Formula  Space group  Case  Method  Result  experiment
bismuth oxyiodate  Pca21  -  LDA  unit-cell parameter a 5.519 Å; b-axis lattice constant 10.875 Å; lattice parameter c 5.611 Å  a = 5.658, b = 11.039, c = 5.748 Å (296 K, diffraction, on the paper's own axes)
KAg2SbS4  I-42m  -  r²SCAN+rVV10  unit-cell parameter a 6.865 Å; lattice parameter c 8.349 Å  a = 6.886, c = 8.438 Å (crystal structure determination)
NaCl-type samarium monotelluride  -  explicit 4f valence electrons  LDA+U  unit-cell parameter a 6.420 Å  a = 6.593 Å (NaCl type, powder, 300 K, X-ray diffraction)
Sc2Al  P63/mmc  -  revPBE  unit-cell parameter a 4.932 Å; lattice parameter c 6.212 Å  a = 4.888, c = 6.166 Å (Ni2In type, powder, X-ray diffraction)
uranium diarsenide  P4/nmm  -  rVV10  unit-cell parameter a 4.033 Å; lattice parameter c 8.263 Å  a = 3.962, c = 8.134 Å
2H-gallium(II) sulfide  -  -  vdW-DF-cx  unit-cell parameter a 3.583 Å; lattice parameter c 15.537 Å  a = 3.57, c = 15.4 Å (hexagonal)
potassium hydroxide  P21/c  -  GGA-PBE  unit-cell parameter a 5.881 Å; b-axis lattice constant 4.001 Å; lattice parameter c 8.063 Å; β 113.46 degrees  a = 5.947 Å (77 K, neutron powder diffraction, on the paper's own axes)
defect chalcopyrite CdGa2S4  I-4  -  B3LYP  unit-cell parameter a 5.706 Å; lattice parameter c 10.450 Å  a = 5.577, c = 10.08 Å (thiogallate)
defect chalcopyrite zinc thiogallate  -  -  HSE  unit-cell parameter a 5.348 Å; lattice parameter c 10.415 Å  a = 5.274, c = 10.44 Å (thiogallate)
lanthanum copper oxysulfide  P4/nmm  -  LAK  unit-cell parameter a 4.027 Å; lattice parameter c 8.699 Å  a = 3.994, c = 8.521 Å
L12 FePt3  -  -  B3LYP  unit-cell parameter a 3.954 Å  a = 3.88 Å (L1_2)
yttrium gallium garnet (Y3Ga5O12)  -  -  GGA-PBEsol  unit-cell parameter a 12.260 Å  a = 12.27 Å (garnet)
hauerite (manganese disulfide)  Pa-3  -  vdW-DF3-opt2  unit-cell parameter a 5.493 Å  a = 6.101 Å (hauerite)
GdFe3(BO3)4  R32  -  B3LYP  unit-cell parameter a 9.608 Å; lattice parameter c 7.696 Å  a = 9.52, c = 7.544 Å (trigonal huntite type, single crystal, 293 K, hexagonal setting, single-crystal X-ray diffraction)
Li2Pt3B  P4332  -  r²SCAN+rVV10  unit-cell parameter a 6.767 Å  a = 6.755 Å
Pd2ZrGa  Fm-3m  -  RPBE  unit-cell parameter a 6.508 Å  a = 6.375 Å (polycrystal, powder XRD)
α-cesium chloride  Pm-3m  -  AM05  unit-cell parameter a 4.158 Å  a = 4.11 Å (CsCl type)
Nd3Te4  I-43d  -  r²SCAN+rVV10  unit-cell parameter a 9.501 Å  a = 9.43 Å (Th3P4 type)
ScSI  Pmmn  -  r²SCANh  unit-cell parameter a 3.920 Å; b-axis lattice constant 5.074 Å; lattice parameter c 9.377 Å  -
O3-LiVO2  -  -  SCAN  unit-cell parameter a 2.897 Å; lattice parameter c 14.514 Å  a = 2.83, c = 14.87 Å (O3)
K3GdF6  P21/c  -  LAK  unit-cell parameter a 6.311 Å; b-axis lattice constant 6.594 Å; lattice parameter c 10.695 Å; β 123.69 degrees  a = 6.376, b = 6.592 Å (single crystal, single-crystal X-ray diffraction, on the paper's own axes)
BiCdO2Cl  P21/m  -  vdW-DF2  unit-cell parameter a 6.416 Å; b-axis lattice constant 4.313 Å; lattice parameter c 7.788 Å; β 98.91 degrees  a = 7.588, b = 4.14, c = 6.059 Å (293 K, powder X-ray diffraction, on the paper's own axes)
Sr2Co2O5  Ima2  -  vdW-DF2  unit-cell parameter a 16.639 Å; b-axis lattice constant 5.556 Å; lattice parameter c 5.465 Å  a = 5.47, b = 5.574, c = 15.745 Å (brownmillerite, on the paper's own axes)
Ba2ZnWO6  Fm-3m  -  rVV10  unit-cell parameter a 8.220 Å  a = 8.118 Å (diffraction)